crystal, symmetry, case, method, remark, result, experimental value
ZrTi3Si4, Pm, +1.2% biaxial strain in the (100) plane, DFT-PBE, -, lattice constant a 5.068 Å; lattice constant b 3.732 Å; lattice constant c 6.754 Å; density 4.514 g/cm³; mean distance to the nearest neighbour 2.532 Å; shortest distance from Si to its first shell of neighbours 2.431 Å, -
scandium titanium nitride (ScTiN2), Pmmn, -1% uniaxial strain parallel to [010], DFT-PBE, -, lattice constant a 3.086 Å; lattice constant b 4.338 Å; lattice constant c 6.210 Å; density 4.828 g/cm³; mean distance to the nearest neighbour 2.147 Å; shortest distance from Sc to its first shell of neighbours 2.170 Å, -
BaLiO6PrTe, F-43m, -, DFT-PBE, -, lattice constant a 8.034 Å; density 6.517 g/cm³; mean distance to the nearest neighbour 2.133 Å, -
Al2AsP, P3m1, -, DFT (LDA), -, lattice constant a 3.911 Å; lattice constant c 19.15 Å; density 3.139 g/cm³; mean distance to the nearest neighbour 2.378 Å; shortest distance from Al to its first shell of neighbours 2.353 Å; longest distance from Al to its first shell of neighbours 2.434 Å, -
lanthanum yttrium scandium oxide (LaYSc2O6), R32, 4 GPa, DFT-PBE, -, lattice constant a 5.690 Å; lattice constant c 13.68 Å; density 5.375 g/cm³; mean distance to the nearest neighbour 2.116 Å; shortest distance from Sc to its first shell of neighbours 2.068 Å; longest distance from Sc to its first shell of neighbours 2.096 Å, -
HfZrSn2S8, P3m1, +0.8% biaxial strain in the (0001) plane, PBE+D3(BJ), -, lattice constant a 3.672 Å; lattice constant c 23.17 Å; density 4.685 g/cm³; mean distance to the nearest neighbour 2.570 Å; shortest distance from Hf to its first shell of neighbours 2.551 Å; longest distance from Hf to its first shell of neighbours 2.552 Å, -
orthorhombic B2Ru, -, -1% uniaxial strain parallel to [001], DFT-r2SCAN, -, lattice constant a 2.877 Å; lattice constant b 4.651 Å; lattice constant c 3.996 Å; density 7.620 g/cm³; mean distance to the nearest neighbour 1.938 Å; shortest distance from Ru to its first shell of neighbours 2.146 Å, "B2Ru (Pmmn): a = 2.865 Å (neutron powder diffraction, on the paper's own axes); unstrained B2Ru (Pmmn): density = 7.567 g/cm³ (X-ray)"
Be4O7Te, F-43m, -, DFT-PBEsol, -, lattice constant a 7.605 Å; density 4.163 g/cm³; mean distance to the nearest neighbour 1.655 Å; shortest distance from Te to its first shell of neighbours 1.932 Å; longest distance from Te to its first shell of neighbours 1.932 Å, "a = 7.577 Å (diffraction), density = 4.2 g/cm³ (cubic, powder, measured density)"
CrSi2-type Ge2Ta, -, -, DFT-PBEsol, -, lattice constant a 4.941 Å; lattice constant c 6.731 Å; density 11.42 g/cm³; mean distance to the nearest neighbour 2.653 Å, "a = 4.938, c = 6.74 Å (C40), density = 11.392 g/cm³ (CrSi2 type, X-ray density)"
aluminum gallium oxide (Al3GaO6), R3, 4 GPa, DFT-PBEsol, -, lattice constant a 4.808 Å; lattice constant c 13.04 Å; density 4.707 g/cm³; mean distance to the nearest neighbour 1.863 Å; shortest distance from O to its first shell of neighbours 1.857 Å; longest distance from O to its first shell of neighbours 2.084 Å, -
intermetallic NbNi12Ga3, P4/mmm, -, DFT-PBE, -, lattice constant a 3.617 Å; lattice constant c 14.26 Å, -
V2MoRu, Fm-3m, at 4.5 GPa, DFT-r2SCAN, -, lattice constant a 6.012 Å; density 9.137 g/cm³; mean distance to the nearest neighbour 2.603 Å; shortest distance from Ru to its first shell of neighbours 2.603 Å; longest distance from Ru to its first shell of neighbours 2.603 Å; change in volume -1.673 %, -
vanadium manganese nitride (VMnN), I-4m2, -, DFT-PBE, doubtful, lattice constant a 3.994 Å; lattice constant c 7.621 Å; density 6.549 g/cm³; mean distance to the nearest neighbour 1.981 Å, -
Sr3Ir2O7, Ccce, -, DFT-r2SCAN, -, lattice constant a 5.504 Å; lattice constant b 20.95 Å; lattice constant c 5.504 Å; density 7.947 g/cm³; mean distance to the nearest neighbour 2.118 Å; shortest distance from O to its first shell of neighbours 1.998 Å, "a = 5.511, b = 5.512, c = 20.883 Å (orthorhombic Ruddlesden-Popper n=2, Bbeb, single crystal, 295 K, Bbeb setting, synchrotron single-crystal x-ray diffraction, on the paper's own axes)"
sodium lanthanum ruthenium oxide (NaLaRu2O6), Amm2, -, DFT-PBE, -, lattice constant a 7.405 Å; lattice constant b 3.231 Å; lattice constant c 9.992 Å; density 6.390 g/cm³; mean distance to the nearest neighbour 2.086 Å; shortest distance from O to its first shell of neighbours 1.870 Å, -
As4CLa4Ti, P-6m2, 6 GPa, DFT-PBEsol, -, lattice constant a 9.053 Å; lattice constant c 3.990 Å; density 5.367 g/cm³; mean distance to the nearest neighbour 2.425 Å; shortest distance from La to its first shell of neighbours 2.455 Å; longest distance from La to its first shell of neighbours 2.779 Å, -
In2O6SiZn, R-3, -, DFT-PBE, -, lattice constant a 5.335 Å; lattice constant c 13.17 Å; density 6.430 g/cm³; mean distance to the nearest neighbour 1.912 Å; shortest distance from In to its first shell of neighbours 2.107 Å; longest distance from In to its first shell of neighbours 2.107 Å, -
magnesium silicide (Mg2Si), Fm-3m, -, DFT-PBEsol, -, lattice constant a 6.326 Å; density 2.013 g/cm³; mean distance to the nearest neighbour 2.739 Å, "a = 6.359 Å (cubic, powder, mechanically alloyed), density = 1.95 g/cm³ (fluorite, calculated from lattice constant)"
HfS3TeW, P3m1, 1.5 GPa, r²SCAN+D3(BJ), -, lattice constant a 3.463 Å; lattice constant c 12.15 Å; density 7.713 g/cm³; mean distance to the nearest neighbour 2.520 Å; shortest distance from Te to its first shell of neighbours 2.851 Å; longest distance from Te to its first shell of neighbours 2.851 Å, -
intermetallic NbAg2, P6422, 4.5 GPa, DFT-PBE, -, lattice constant a 4.930 Å; lattice constant c 7.450 Å; density 9.804 g/cm³; mean distance to the nearest neighbour 2.803 Å; mean distance from the Ag site to its 10 nearest neighbours 2.852 Å, -
scandium lanthanum aluminum oxide (Sc2LaAlO6), R3, -, DFT-PBE, -, lattice constant a 5.423 Å; lattice constant c 14.44 Å; density 4.765 g/cm³; mean distance to the nearest neighbour 2.034 Å; shortest distance from Al to its first shell of neighbours 1.971 Å; longest distance from Al to its first shell of neighbours 2.011 Å, -
lithium niobium tungsten oxide (LiNbWO6), R3, -, DFT-PBE, -, lattice constant a 5.248 Å; lattice constant c 13.73 Å; density 5.774 g/cm³; mean distance to the nearest neighbour 1.884 Å, -
hafnium zirconium sulfide (HfZr2S6), -, sheet, DFT-PBEsol, -, lattice constant a 3.620 Å; lattice constant b 18.80 Å; mean distance to the nearest neighbour 2.536 Å; height between the outermost atoms 2.909 Å; shortest distance from Hf to its first shell of neighbours 2.524 Å; longest distance from Hf to its first shell of neighbours 2.531 Å, -
La2RhCoZn2, Pnma, -, DFT-PBE, -, lattice constant a 7.310 Å; lattice constant b 4.036 Å; lattice constant c 16.45 Å, -